Relaxed structures from a DFT study of H on F's site in YF3 (Pnma)

They can include metastable forms and reference structures, such as a clean host or a free molecule. Learned potentials proposed many of the starting structures, and made any amorphous part.

A periodic cell (F143HY48, charge -2), relaxed in r2SCAN with forces of up to 0.14 eV/Å left:
192
Lattice="0 -13.7217 0 12.7464 -6.8609 0 0 -6.8609 13.1298" pbc="T T T"
Y 0.85 -12 0.212
Y 7.151 -12.009 0.297
F 3.317 -8.495 0.274
Y 0.841 -5.161 0.298
Y 7.191 -5.149 0.285
F 3.307 -15.425 0.385
F 9.674 -15.441 0.381
F 9.692 -8.576 0.382
F 11.68 -20.157 0.501
F 11.654 -17.596 0.475
F 11.672 -13.278 0.529
F 5.274 -10.744 0.534
F 11.677 -10.721 0.517
F 5.311 -6.431 0.525
F 5.309 -3.872 0.549
F 5.281 -13.281 0.556
F 2.287 -10.623 1.207
F 8.507 -17.588 1.657
F 8.49 -13.285 1.662
F 2.151 -13.229 1.686
F 8.495 -10.717 1.668
F 2.115 -6.408 1.667
F 8.519 -6.428 1.652
F 2.132 -3.848 1.671
F 6.536 -15.449 1.808
F 0.128 -8.614 1.781
F 6.558 -8.552 1.795
F 0.151 -1.708 1.793
Y 10.409 -18.854 1.906
Y 10.38 -12 1.911
Y 3.992 -5.194 1.933
Y 3.957 -11.931 2.11
F 12.632 -18.823 2.479
Y 2.366 -15.42 2.475
Y 8.75 -15.439 2.486
Y 8.744 -8.57 2.463
F 6.231 -12.004 2.602
F 12.579 -11.96 2.568
F 6.238 -5.166 2.58
F 4.24 -16.737 2.729
F 10.618 -16.726 2.708
F 4.281 -14.193 2.703
F 10.608 -14.139 2.705
F 4.375 -9.803 2.67
F 10.622 -9.84 2.717
Y 2.254 -8.793 2.66
F 4.238 -7.288 2.745
F 10.627 -7.278 2.704
H 2.274 -10.803 3.332
F 7.426 -16.737 3.848
F 7.459 -14.164 3.839
F 1.079 -14.142 3.828
F 1.027 -7.205 3.823
F 7.451 -9.844 3.854
F 7.455 -7.281 3.854
F 1.06 -2.975 3.857
F 9.414 -18.87 3.977
F 9.424 -11.991 3.991
F 3.055 -5.128 4.021
Y 11.936 -22.241 4.116
Y 11.969 -15.457 4.13
Y 5.552 -15.449 4.106
Y 5.566 -8.556 4.092
F 3.336 -12.411 4.254
Y 0.942 -11.802 4.512
Y 0.821 -5.123 4.633
Y 7.218 -18.864 4.658
Y 7.225 -12.001 4.651
F 9.647 -15.47 4.769
F 3.345 -15.437 4.779
F 3.408 -8.591 4.765
F 9.714 -8.559 4.767
F 11.721 -20.116 4.881
F 5.325 -17.592 4.912
F 11.685 -17.583 4.919
F 11.681 -13.246 4.917
F 5.34 -10.737 4.907
F 11.69 -10.686 4.915
F 5.341 -6.426 4.919
F 5.476 -13.36 5.008
F 8.514 -20.154 6.042
F 2.121 -17.579 6.044
F 8.508 -17.606 6.047
F 8.504 -13.282 6.035
F 8.513 -10.714 6.039
F 2.103 -6.422 6.017
F 2.192 -10.779 6.059
F 6.526 -15.493 6.191
F 0.13 -15.431 6.194
F 2.083 -13.293 6.163
F 6.519 -8.574 6.179
Y 4.009 -18.877 6.285
Y 10.436 -18.874 6.282
Y 4.055 -12.056 6.342
Y 10.398 -12.002 6.295
F 0.004 -8.518 6.289
Y 2.267 -8.611 6.703
Y 2.333 -15.415 6.842
Y 8.722 -15.448 6.829
Y 8.721 -8.573 6.843
F 6.226 -18.87 6.956
F 12.543 -18.842 7.047
F 6.264 -11.979 6.981
F 12.592 -11.997 6.959
F 10.616 -21.025 7.088
F 4.23 -16.731 7.095
F 10.586 -16.727 7.122
F 4.26 -14.187 7.102
F 10.569 -14.139 7.118
F 4.224 -9.865 7.097
F 10.603 -9.863 7.107
F 4.188 -7.307 7.078
F 7.421 -21.017 8.221
F 1.04 -16.727 8.217
F 7.439 -16.73 8.235
F 7.425 -14.16 8.218
F 1.058 -9.867 8.215
F 7.423 -9.855 8.228
F 1.06 -7.301 8.217
F 1.036 -14.175 8.28
F 3.044 -18.871 8.351
F 9.419 -18.877 8.374
F 3.061 -12.025 8.423
F 9.413 -11.999 8.377
Y 11.904 -22.298 8.493
Y 5.54 -15.457 8.489
Y 11.903 -15.438 8.484
Y 5.5 -8.584 8.46
Y 7.216 -18.875 9.018
Y 0.828 -12.013 9.028
Y 7.21 -12.006 9.031
Y 0.838 -5.159 9.01
F 9.686 -22.295 9.141
F 3.329 -15.437 9.141
F 9.694 -15.439 9.164
F 3.365 -8.601 9.197
F 11.687 -24.453 9.281
F 5.318 -20.155 9.252
F 11.666 -20.148 9.296
F 5.328 -17.595 9.266
F 11.693 -17.57 9.317
F 5.331 -13.286 9.258
F 11.681 -13.293 9.269
F 5.322 -10.728 9.287
F 2.126 -20.186 10.367
F 8.493 -20.156 10.416
F 2.133 -17.586 10.377
F 8.497 -17.589 10.421
F 2.129 -13.292 10.441
F 8.501 -13.295 10.415
F 2.121 -10.726 10.426
F 8.495 -10.726 10.419
F 6.515 -22.302 10.538
F 0.121 -15.403 10.531
F 6.524 -15.448 10.541
Y 4.013 -18.888 10.645
F 0.136 -8.573 10.566
Y 10.385 -18.866 10.681
Y 4.019 -12.012 10.669
Y 10.388 -12.008 10.666
Y 8.7 -22.3 11.216
Y 2.352 -15.435 11.237
Y 8.704 -15.444 11.227
Y 2.358 -8.582 11.21
F 12.6 -25.766 11.29
F 6.224 -18.881 11.318
F 12.591 -18.872 11.34
F 6.233 -12.012 11.328
F 10.596 -23.574 11.449
F 4.265 -21.044 11.447
F 4.246 -16.741 11.446
F 4.286 -14.154 11.412
F 10.586 -21.011 11.479
F 10.597 -16.719 11.478
F 10.602 -14.159 11.463
F 4.242 -9.878 11.496
F 0.945 -16.726 12.472
F 7.403 -23.583 12.602
F 7.398 -21.012 12.605
F 2.97 -19.006 12.571
F 7.395 -16.731 12.608
F 7.407 -14.158 12.602
F 1.015 -14.15 12.594
F 1.048 -9.869 12.605
F 1.051 -7.308 12.609
F 9.384 -18.863 12.746
F 3.041 -12.015 12.739
F 9.396 -12.009 12.729
Y 5.516 -22.288 12.894
Y 11.892 -22.292 12.864
Y 5.492 -15.45 12.887
Y 11.911 -15.443 12.856

A periodic cell (F71HY24, charge -2), relaxed in r2SCAN with forces of up to 0.20 eV/Å left:
96
Lattice="6.3732 -6.8609 4.3766 -6.3732 -6.8609 -4.3766 6.3732 0 -8.7532" pbc="T T T"
F 2.129 -6.4 -11.487
Y 2.365 -8.565 -10.667
F 1.103 -7.277 -9.294
Y 5.529 -8.567 -9
Y 5.532 -1.687 -8.993
F 3.341 -5.523 -8.806
Y 1.085 -4.981 -8.727
F 5.289 -10.728 -8.272
F 3.324 -8.584 -8.33
F -1.059 -6.432 -8.298
F 5.328 -3.864 -8.178
F 5.465 -6.49 -8.07
F 2.116 -10.716 -7.088
F 8.478 -6.351 -7.084
F 2.171 -3.826 -7.108
F 8.512 -3.823 -7.107
F 0.139 -8.571 -6.954
F 2.076 -6.407 -6.96
Y 4.025 -11.99 -6.856
F 6.501 -8.71 -6.934
F 6.52 -1.689 -6.932
Y 4.04 -5.17 -6.723
F 6.23 -11.954 -6.286
Y 2.322 -8.541 -6.267
Y 2.342 -1.721 -6.262
Y 8.679 -8.86 -6.151
F -2.12 -7.342 -6.102
F 6.238 -5.085 -6.116
F 4.24 -0.432 -6.071
F 4.208 -9.863 -6.028
F 4.236 -7.312 -6.01
F -0.279 -5.144 -6.007
F 4.251 -2.985 -6.001
F -3.436 -5.302 -5.017
F 1.006 -9.861 -4.925
F -5.332 -7.299 -4.921
F 7.401 -7.276 -4.913
F 1.023 -3.016 -4.893
F 7.438 -2.982 -4.899
F 3.025 -12.005 -4.815
H 7.321 -9.743 -4.812
F 1.006 -7.3 -4.847
F 3.007 -5.126 -4.688
F 9.412 -5.124 -4.746
Y -0.872 -8.553 -4.629
Y 5.54 -8.586 -4.622
Y 5.56 -1.666 -4.644
Y 0.817 -12.004 -4.115
Y 7.208 -5.148 -4.092
F -3.076 -8.568 -3.999
F 3.274 -8.576 -3.995
Y 0.712 -5.16 -4.03
F 3.313 -1.727 -4.01
F 5.382 -10.734 -3.869
F 9.705 -8.592 -3.943
F 5.302 -6.39 -3.87
F 11.69 -6.413 -3.87
F -1.081 -10.727 -3.835
F -1.139 -6.457 -3.807
F -1.126 -3.848 -3.797
F 5.323 -3.834 -3.83
F 2.133 -13.33 -2.814
F 2.136 -10.721 -2.783
F 2.106 -6.423 -2.685
F 8.507 -6.432 -2.72
F 2.09 -3.851 -2.688
F 6.512 -8.566 -2.555
F 0.13 -8.542 -2.608
F 0.175 -1.678 -2.613
Y 4.068 -12.029 -2.536
Y 3.991 -5.136 -2.478
Y -2.483 -5.035 -2.201
F -0.142 -12.055 -1.851
Y 2.345 -8.578 -1.908
Y 2.342 -1.705 -1.927
F -0.154 -5.152 -1.751
F 6.215 -5.146 -1.81
F -2.143 -9.864 -1.66
F 4.23 -9.86 -1.693
F 4.259 -7.285 -1.726
F 4.218 -3.01 -1.653
F -1.968 -2.926 -1.667
F -2.141 -7.316 -1.618
F 0.932 -9.869 -0.689
F 7.392 -7.29 -0.555
F 1.05 -7.307 -0.538
F 1.034 -2.975 -0.526
F 3.042 -5.14 -0.403
Y 5.492 -8.594 -0.264
Y 0.864 -11.995 0.193
F 3.332 -8.463 0.317
Y 0.846 -5.145 0.289
F 5.295 -6.428 0.509
F 2.339 -10.592 1.098
Y 3.988 -5.195 1.923
F 4.207 -7.302 2.747

A periodic cell (F71HY24, charge -4), relaxed in r2SCAN with forces of up to 0.17 eV/Å left:
96
Lattice="6.3732 -6.8609 4.3766 -6.3732 -6.8609 -4.3766 6.3732 0 -8.7532" pbc="T T T"
F 2.182 -6.414 -11.441
Y 2.352 -8.565 -10.628
F 1.081 -7.31 -9.269
Y 5.585 -1.649 -9.067
Y 5.535 -8.566 -9.032
F 3.266 -5.49 -8.857
Y 1.042 -4.792 -8.912
F 3.323 -8.623 -8.352
F 5.303 -10.722 -8.209
F -1.156 -6.496 -8.24
F 5.405 -6.433 -8.189
F 5.336 -3.86 -8.199
F 2.082 -10.742 -7.12
F 6.49 -8.443 -7.092
F 8.514 -6.327 -7.098
F 8.521 -3.816 -7.102
F 2.119 -4.067 -6.959
F 6.511 -1.682 -6.951
Y 3.975 -12.067 -6.892
F 0.125 -8.606 -6.943
F 2.149 -6.539 -6.929
Y 4.014 -5.239 -6.763
Y 2.342 -8.593 -6.252
F 6.041 -12.358 -6.205
Y 8.56 -9.022 -6.154
F 6.24 -5.101 -6.182
F 4.083 -0.499 -6.068
F 4.184 -9.935 -6.044
F 4.291 -7.366 -6.032
F -2.114 -7.347 -6.016
F -0.307 -5.185 -5.982
F 4.176 -3.025 -6.032
F 7.402 -7.269 -4.98
F -3.483 -5.385 -5.037
F 1.007 -9.89 -4.914
F -5.279 -7.292 -4.882
F 1.046 -3.017 -4.925
F 7.407 -3.001 -4.928
F 3.001 -12.002 -4.837
F 1.006 -7.33 -4.835
F 9.415 -5.129 -4.764
Y 5.627 -8.701 -4.701
F 3.045 -5.181 -4.68
Y 5.502 -1.655 -4.679
Y -0.854 -8.571 -4.62
H 7.719 -9.505 -4.222
Y 0.838 -12.035 -4.104
Y 0.762 -5.156 -4.07
Y 7.185 -5.16 -4.148
F -3.047 -8.587 -3.956
F 3.258 -8.62 -4.012
F 9.875 -8.481 -3.989
F 5.328 -6.365 -3.902
F 11.69 -6.394 -3.939
F 5.322 -3.834 -3.853
F 3.411 -1.792 -3.872
F 5.372 -10.754 -3.822
F -1.067 -10.732 -3.828
F -1.101 -6.454 -3.768
F -1.039 -3.839 -3.781
F 2.159 -13.363 -2.839
F 2.143 -10.73 -2.773
F 8.435 -6.454 -2.795
F 2.113 -6.432 -2.708
F 2.115 -3.858 -2.708
F 0.138 -8.586 -2.588
F 0.218 -1.673 -2.614
Y 4.055 -12.048 -2.505
F 6.32 -8.537 -2.466
Y 4.012 -5.144 -2.499
Y 8.579 -8.701 -2.181
Y -2.398 -5.043 -2.206
Y 2.375 -8.575 -1.899
Y 2.377 -1.707 -1.911
F -0.108 -12.022 -1.842
F 4.253 -7.259 -1.763
F -0.096 -5.13 -1.761
F 6.214 -5.138 -1.806
F -1.958 -2.935 -1.654
F -2.14 -9.886 -1.647
F 4.207 -9.894 -1.637
F -2.132 -7.333 -1.629
F 4.233 -3.038 -1.609
F 0.976 -9.846 -0.611
F 1.041 -7.27 -0.59
F 7.435 -7.316 -0.598
F 1.074 -2.992 -0.532
F 3.049 -5.137 -0.42
Y 5.509 -8.582 -0.27
F 3.346 -8.344 0.235
Y 0.857 -5.147 0.3
Y 0.915 -11.903 0.403
F 5.332 -6.413 0.455
F 2.695 -10.544 0.941
Y 4.03 -5.207 1.923
F 4.34 -7.263 2.653

A periodic cell (F71HY24, charge -4), relaxed in r2SCAN with forces of up to 0.20 eV/Å left:
96
Lattice="6.3732 -6.8609 4.3766 -6.3732 -6.8609 -4.3766 6.3732 0 -8.7532" pbc="T T T"
F 2.203 -6.313 -11.319
Y 2.351 -8.53 -10.585
H 2.624 -3.82 -9.701
F 1.041 -7.33 -9.244
Y 5.587 -1.606 -9.053
Y 5.543 -8.566 -8.988
F 3.197 -5.688 -8.852
Y 0.985 -4.796 -8.905
F 3.314 -8.594 -8.334
F 5.248 -3.893 -8.295
F 5.29 -10.701 -8.191
F -1.146 -6.464 -8.212
F 5.411 -6.423 -8.185
F 2.061 -10.712 -7.097
F 8.523 -6.346 -7.081
F 8.517 -3.801 -7.069
F 6.469 -8.423 -7
F 2.092 -4.051 -7.016
Y 3.947 -12.052 -6.882
F 0.104 -8.593 -6.915
F 2.088 -6.515 -6.855
F 6.503 -1.691 -6.943
Y 3.976 -5.225 -6.786
F 5.97 -12.374 -6.152
Y 2.32 -8.576 -6.231
F 6.212 -5.048 -6.2
Y 8.575 -8.924 -6.142
F 4.152 -3.019 -6.063
F 4.05 -0.494 -6.084
F 4.175 -9.903 -6.028
F -2.118 -7.311 -5.967
F 4.267 -7.329 -6.041
F -0.31 -5.168 -5.995
F 7.381 -7.184 -4.978
F -3.519 -5.345 -5.043
F 1.04 -2.996 -4.958
F 0.993 -9.87 -4.886
F 7.388 -2.983 -4.912
F 2.987 -11.982 -4.82
F -5.261 -7.285 -4.818
F 0.986 -7.324 -4.79
Y 5.622 -8.658 -4.683
F 3.041 -5.152 -4.685
F 9.395 -5.1 -4.748
Y 5.46 -1.635 -4.682
Y -0.866 -8.551 -4.577
Y 0.822 -12.021 -4.089
Y 0.784 -5.132 -4.1
Y 7.155 -5.112 -4.135
F 3.259 -8.585 -3.986
F 9.847 -8.462 -4.047
F -3.057 -8.554 -3.914
F 5.297 -6.351 -3.884
F 11.687 -6.367 -3.921
F -1.082 -10.707 -3.81
F 5.358 -10.742 -3.84
F -0.996 -3.836 -3.772
F 5.286 -3.812 -3.847
F 3.433 -1.763 -3.81
F -1.104 -6.394 -3.719
F 2.151 -13.348 -2.833
F 2.13 -10.699 -2.76
F 8.401 -6.415 -2.793
F 2.107 -6.407 -2.7
F 2.107 -3.828 -2.708
F 0.253 -1.618 -2.612
Y 4.03 -12.029 -2.489
F 0.138 -8.592 -2.54
F 6.26 -8.516 -2.477
Y 3.994 -5.115 -2.477
Y 8.513 -8.692 -2.276
Y -2.293 -5.018 -2.091
Y 2.372 -8.556 -1.883
Y 2.377 -1.681 -1.879
F -0.114 -11.979 -1.83
F 6.188 -5.104 -1.794
F 4.23 -7.229 -1.724
F -0.059 -5.122 -1.739
F -1.869 -2.827 -1.747
F -2.146 -9.862 -1.616
F 4.203 -9.884 -1.619
F -2.083 -7.34 -1.632
F 4.22 -3.016 -1.57
F 1.047 -7.256 -0.555
F 7.393 -7.285 -0.612
F 1.027 -9.812 -0.516
F 1.055 -2.984 -0.508
F 3.03 -5.112 -0.399
Y 5.509 -8.565 -0.247
F 3.338 -8.376 0.252
Y 0.861 -5.13 0.34
Y 0.925 -11.864 0.459
F 5.311 -6.389 0.474
F 2.771 -10.628 1.081
Y 4.034 -5.169 1.951
F 4.355 -7.208 2.669

A periodic cell (F71HY24, charge -3, atomic moments summing to 0.7 μB), relaxed in r2SCAN with forces of up to 0.13 eV/Å left:
96
Lattice="6.3732 -6.8609 4.3766 -6.3732 -6.8609 -4.3766 6.3732 0 -8.7532" pbc="T T T"
F 2.151 -6.387 -11.464
Y 2.377 -8.552 -10.643
F 1.101 -7.274 -9.293
Y 5.548 -8.558 -9.005
Y 5.591 -1.677 -9.038
F 3.33 -5.557 -8.807
Y 1.079 -4.979 -8.734
F 5.311 -10.725 -8.256
F 3.342 -8.584 -8.329
F -1.058 -6.417 -8.293
F 5.33 -3.863 -8.211
F 5.468 -6.468 -8.083
F 2.139 -10.705 -7.099
F 6.564 -8.633 -7.055
F 8.513 -6.327 -7.095
F 2.167 -3.946 -7.066
F 8.527 -3.808 -7.09
F 0.159 -8.574 -6.953
F 6.539 -1.681 -6.952
Y 4.03 -12.008 -6.862
F 2.103 -6.455 -6.944
Y 4.048 -5.18 -6.728
F 6.22 -12.041 -6.291
Y 2.366 -8.555 -6.254
Y 8.66 -8.881 -6.08
F 6.248 -5.04 -6.142
F 4.181 -0.429 -6.075
F 4.251 -9.879 -6.008
F -2.083 -7.322 -6.046
F 4.28 -7.317 -5.985
F -0.267 -5.164 -5.994
F 4.21 -2.989 -6.013
H 7.147 -9.887 -5.099
F 7.376 -7.206 -4.997
F -3.432 -5.317 -4.996
F 1.038 -9.865 -4.921
F -5.278 -7.282 -4.903
F 1.027 -3.021 -4.892
F 7.434 -2.965 -4.903
F 3.042 -11.987 -4.815
F 1.041 -7.309 -4.834
F 9.431 -5.115 -4.755
F 3.03 -5.148 -4.679
Y 5.517 -1.653 -4.673
Y 5.606 -8.614 -4.556
Y -0.834 -8.549 -4.619
Y 0.855 -12.02 -4.118
Y 7.212 -5.113 -4.115
F -3.045 -8.561 -3.975
F 3.297 -8.582 -3.965
F 9.87 -8.54 -3.987
Y 0.738 -5.146 -4.036
F 11.715 -6.408 -3.897
F -1.034 -10.722 -3.811
F 5.393 -10.732 -3.786
F -1.095 -6.456 -3.783
F 5.324 -6.368 -3.84
F -1.104 -3.86 -3.782
F 5.327 -3.83 -3.833
F 3.447 -1.746 -3.849
F 2.168 -13.333 -2.805
F 2.149 -10.729 -2.777
F 8.473 -6.399 -2.764
F 2.109 -6.41 -2.686
F 2.116 -3.845 -2.684
F 0.149 -8.548 -2.597
F 0.216 -1.671 -2.579
Y 4.078 -12.031 -2.505
Y 4.002 -5.126 -2.468
F 6.27 -8.522 -2.374
Y -2.456 -5.03 -2.177
Y 8.576 -8.616 -2.115
Y 2.356 -8.573 -1.885
Y 2.399 -1.703 -1.911
F -0.109 -12.062 -1.838
F 6.227 -5.123 -1.8
F -2.127 -9.862 -1.652
F 4.205 -7.244 -1.669
F -0.131 -5.129 -1.74
F -1.954 -2.91 -1.695
F 4.183 -9.884 -1.614
F -2.121 -7.314 -1.622
F 4.253 -3.026 -1.599
F 0.952 -9.874 -0.681
F 1.058 -7.28 -0.558
F 7.422 -7.287 -0.55
F 1.083 -2.98 -0.514
F 3.06 -5.112 -0.39
Y 5.487 -8.59 -0.212
Y 0.879 -11.98 0.221
F 3.325 -8.443 0.345
Y 0.859 -5.139 0.303
F 5.325 -6.408 0.502
F 2.378 -10.595 1.119
Y 4.014 -5.182 1.924
F 4.272 -7.275 2.702

A periodic cell (F71HY24, charge +2), relaxed in HSE06 with forces of up to 0.18 eV/Å left:
96
Lattice="6.3732 -6.8609 4.3766 -6.3732 -6.8609 -4.3766 6.3732 0 -8.7532" pbc="T T T"
F 2.088 -6.369 -11.512
Y 2.299 -8.566 -10.736
F 1.036 -7.29 -9.302
Y 5.459 -8.557 -9.18
F 2.979 -5.136 -9.154
Y 5.573 -1.702 -8.994
F 3.348 -8.587 -8.357
F -1.071 -6.402 -8.266
Y 0.883 -5.332 -8.271
F 5.368 -10.627 -8.151
F 5.332 -6.495 -8.183
F 5.317 -3.885 -8.225
F 5.426 -13.198 -8.126
F 2.116 -3.818 -7.201
F 2.122 -10.729 -7.113
F 8.573 -10.653 -7.089
F 8.525 -6.447 -7.067
F 8.49 -3.872 -7.107
F 0.174 -8.521 -6.98
F 2.239 -6.466 -7.028
F 6.495 -1.714 -6.953
Y 3.965 -11.985 -6.881
Y 4.075 -5.145 -6.793
Y 2.361 -8.61 -6.278
Y 8.888 -8.498 -6.28
Y 2.373 -1.696 -6.26
F -0.121 -5.206 -6.177
F 6.247 -5.152 -6.187
F 6.371 -11.676 -6.086
H 6.519 -10.584 -6.13
F -2.133 -7.261 -6.057
F 4.23 -2.99 -6.055
F 4.25 -0.404 -6.066
F 6.732 -9.45 -6.028
F 4.323 -7.351 -6.009
F 4.194 -9.892 -5.929
F 7.348 -7.38 -4.955
F 1.038 -9.845 -4.917
F -5.326 -7.281 -4.935
F 1.052 -7.288 -4.894
F 1.067 -3.01 -4.93
F 7.422 -2.988 -4.927
F 3.068 -11.977 -4.755
F -3.295 -5.097 -4.791
F 3.033 -5.144 -4.775
F 9.444 -5.142 -4.762
Y -0.84 -8.542 -4.664
Y 5.527 -1.733 -4.641
Y 5.374 -8.493 -4.407
Y 0.841 -11.979 -4.124
F 9.641 -8.582 -4.059
Y 0.844 -5.149 -4.069
Y 7.213 -5.134 -4.136
F -3.053 -8.553 -4.011
F 3.228 -8.544 -3.956
F 3.334 -1.697 -4.013
F -1.055 -10.698 -3.866
F -1.041 -3.856 -3.854
F 5.328 -3.849 -3.855
F 5.587 -10.675 -3.843
F -1.057 -6.415 -3.832
F 5.31 -6.354 -3.835
F 8.505 -6.427 -2.756
F 2.135 -13.241 -2.707
F 2.127 -10.696 -2.682
F 2.133 -6.407 -2.656
F 2.144 -3.853 -2.708
F 6.582 -8.537 -2.563
F 0.169 -1.705 -2.592
Y 4.023 -11.986 -2.483
F 0.116 -8.549 -2.539
Y -2.354 -5.123 -2.462
Y 4.034 -5.104 -2.42
Y 2.343 -8.546 -1.866
Y 2.354 -1.696 -1.938
F -0.163 -11.945 -1.816
F -0.163 -5.163 -1.779
F 6.238 -5.131 -1.802
F -2.178 -9.846 -1.694
F 4.284 -9.823 -1.738
F -2.208 -7.274 -1.683
F 4.274 -7.308 -1.701
F -2.075 -2.956 -1.653
F 4.248 -2.958 -1.676
F 1.039 -9.79 -0.469
F 7.451 -7.278 -0.521
F 1.044 -2.979 -0.526
F 1.03 -7.329 -0.433
F 3.043 -5.153 -0.366
Y 5.579 -8.567 -0.26
Y 0.904 -11.977 0.134
Y 0.833 -5.138 0.258
F 3.379 -8.541 0.393
F 5.334 -6.41 0.52
Y 4.025 -5.115 1.872
F 4.318 -7.234 2.763

A periodic cell (F71HY24, charge +1, net moment 1 μB), relaxed in HSE06:
96
Lattice="6.3732 -6.8609 4.3766 -6.3732 -6.8609 -4.3766 6.3732 0 -8.7532" pbc="T T T"
F 2.132 -6.416 -11.461
Y 2.349 -8.593 -10.689
F 1.028 -7.365 -9.283
F 3.019 -5.178 -9.136
Y 5.524 -8.586 -9.005
Y 5.542 -1.71 -9.025
F 3.327 -8.586 -8.355
Y 0.813 -5.329 -8.449
F 5.316 -10.725 -8.2
F -1.097 -6.45 -8.231
F 5.34 -6.453 -8.198
F 5.312 -3.874 -8.239
F 2.055 -3.82 -7.256
F 2.133 -10.745 -7.101
F 2.136 -6.449 -7.082
F 8.515 -6.407 -7.097
F 8.516 -3.863 -7.112
F 8.457 -10.688 -6.959
F 0.133 -8.575 -6.98
F 6.509 -1.739 -6.962
Y 4.019 -5.149 -6.86
Y 4.03 -12.005 -6.822
F 6.542 -8.712 -6.801
Y 8.79 -8.499 -6.398
Y 2.315 -8.605 -6.307
Y 2.343 -1.693 -6.302
F -0.158 -5.179 -6.207
F 6.216 -5.166 -6.176
F 6.25 -11.991 -6.139
F 4.182 -3.017 -6.068
F 4.203 -9.854 -6.007
F -2.156 -7.273 -6.017
F 4.211 -7.297 -6.049
F 4.238 -0.451 -6.048
F 1.049 -3.006 -4.966
F 1.034 -9.858 -4.913
F 7.429 -7.404 -4.897
F -5.327 -7.288 -4.911
F 1.029 -7.303 -4.914
F 7.415 -3.028 -4.921
F 9.406 -5.159 -4.783
F 2.999 -5.139 -4.829
F 3.075 -11.979 -4.74
F -3.343 -5.088 -4.735
Y 5.507 -1.772 -4.663
Y -0.853 -8.565 -4.632
Y 5.445 -8.507 -4.64
H 7.874 -9.814 -4.526
Y 0.838 -11.998 -4.111
Y 7.218 -5.157 -4.117
Y 0.833 -5.148 -4.114
F -3.044 -8.574 -3.981
F 3.303 -8.562 -3.988
F 9.664 -8.593 -4.045
F 3.322 -1.72 -4.002
F 5.551 -10.663 -3.934
F 5.309 -6.407 -3.866
F -1.046 -3.86 -3.864
F 5.306 -3.881 -3.86
F -1.049 -10.719 -3.846
F -1.06 -6.417 -3.836
F 11.703 -6.423 -3.829
F 2.14 -13.269 -2.721
F 2.133 -10.714 -2.71
F 2.135 -6.42 -2.72
F 8.523 -6.423 -2.728
F 2.139 -3.863 -2.741
F 0.143 -8.575 -2.556
F 6.544 -8.548 -2.636
F 0.16 -1.709 -2.608
Y 4.014 -11.997 -2.453
Y -2.352 -5.141 -2.451
Y 4.021 -5.134 -2.439
Y 2.336 -8.57 -1.92
Y 2.343 -1.707 -1.932
F -0.145 -11.988 -1.784
F -0.159 -5.149 -1.794
F 6.226 -5.149 -1.808
F 4.271 -9.852 -1.727
F 4.242 -7.3 -1.678
F -2.128 -2.972 -1.686
F 4.231 -2.981 -1.66
F -2.134 -9.851 -1.646
F -2.143 -7.299 -1.642
F 1.057 -9.845 -0.485
F 1.054 -7.314 -0.489
F 7.431 -7.289 -0.545
F 1.041 -2.989 -0.547
F 3.034 -5.147 -0.396
Y 5.56 -8.574 -0.297
Y 0.835 -11.998 0.287
F 3.354 -8.583 0.346
Y 0.836 -5.131 0.252
F 5.33 -6.417 0.521
Y 4.044 -5.117 1.918
F 4.265 -7.272 2.701

A periodic cell (F71HY24), relaxed in HSE06 with forces of up to 0.17 eV/Å left:
96
Lattice="6.3732 -6.8609 4.3766 -6.3732 -6.8609 -4.3766 6.3732 0 -8.7532" pbc="T T T"
F 2.143 -6.428 -11.479
Y 2.348 -8.58 -10.673
F 1.048 -7.291 -9.294
F 3.045 -5.143 -9.15
Y 5.536 -8.581 -9.022
Y 5.537 -1.719 -9.024
Y 0.846 -5.124 -8.51
F 3.336 -8.575 -8.36
F 5.322 -10.728 -8.224
F -1.044 -6.415 -8.225
F 5.33 -6.431 -8.217
F 5.329 -3.869 -8.218
F 2.137 -10.726 -7.099
F 8.498 -10.733 -7.071
F 2.14 -6.416 -7.105
F 8.511 -6.432 -7.096
F 2.134 -3.852 -7.13
F 8.513 -3.869 -7.1
F 0.149 -8.573 -6.959
F 6.522 -1.716 -6.961
F 6.523 -8.597 -6.942
Y 4.023 -12.005 -6.838
Y 4.029 -5.147 -6.833
Y 2.351 -8.573 -6.296
Y 8.713 -8.595 -6.276
Y 2.343 -1.713 -6.3
F 6.228 -11.994 -6.179
F -0.149 -5.143 -6.172
F 6.226 -5.149 -6.171
F 4.233 -9.86 -6.034
F -2.137 -7.295 -6.032
F 4.236 -7.297 -6.034
F 4.229 -2.995 -6.034
F 4.235 -0.435 -6.034
F 1.049 -9.856 -4.91
H 7.389 -9.855 -4.9
F -5.324 -7.297 -4.912
F 1.049 -7.296 -4.912
F 7.429 -7.308 -4.908
F 1.048 -2.998 -4.917
F 7.42 -2.994 -4.912
F 3.044 -12.004 -4.768
F -3.334 -5.138 -4.765
F 3.035 -5.144 -4.779
F 9.41 -5.147 -4.769
Y 5.559 -8.584 -4.656
Y -0.837 -8.581 -4.644
Y 5.537 -1.714 -4.645
Y 0.839 -12.006 -4.108
Y 0.84 -5.146 -4.109
Y 7.209 -5.144 -4.11
F -3.037 -8.576 -3.984
F 3.338 -8.583 -3.986
F 9.699 -8.585 -3.992
F 3.337 -1.712 -3.984
F 5.355 -10.719 -3.855
F -1.047 -10.73 -3.841
F -1.047 -6.428 -3.844
F 5.331 -6.425 -3.843
F 11.7 -6.428 -3.841
F -1.045 -3.869 -3.842
F 5.324 -3.865 -3.843
F 2.143 -13.287 -2.723
F 2.143 -10.729 -2.721
F 2.143 -6.429 -2.725
F 8.512 -6.423 -2.723
F 2.142 -3.868 -2.726
F 0.152 -8.579 -2.581
F 6.534 -8.581 -2.598
F 0.152 -1.717 -2.582
Y 4.031 -12.006 -2.457
Y -2.344 -5.145 -2.459
Y 4.028 -5.148 -2.457
Y 2.353 -8.579 -1.921
Y 2.349 -1.72 -1.921
F -0.147 -12.009 -1.795
F -0.147 -5.151 -1.795
F 6.224 -5.144 -1.793
F -2.139 -9.856 -1.655
F 4.244 -9.859 -1.663
F -2.138 -7.297 -1.654
F 4.238 -7.3 -1.652
F -2.133 -3.001 -1.654
F 4.236 -2.996 -1.654
F 1.051 -9.859 -0.531
F 1.049 -7.302 -0.533
F 7.417 -7.296 -0.536
F 1.049 -2.997 -0.535
F 3.04 -5.151 -0.394
Y 5.532 -8.58 -0.263
Y 0.837 -12.005 0.269
Y 0.844 -5.15 0.268
F 3.336 -8.59 0.396
F 5.326 -6.428 0.538
Y 4.024 -5.15 1.923
F 4.235 -7.301 2.725
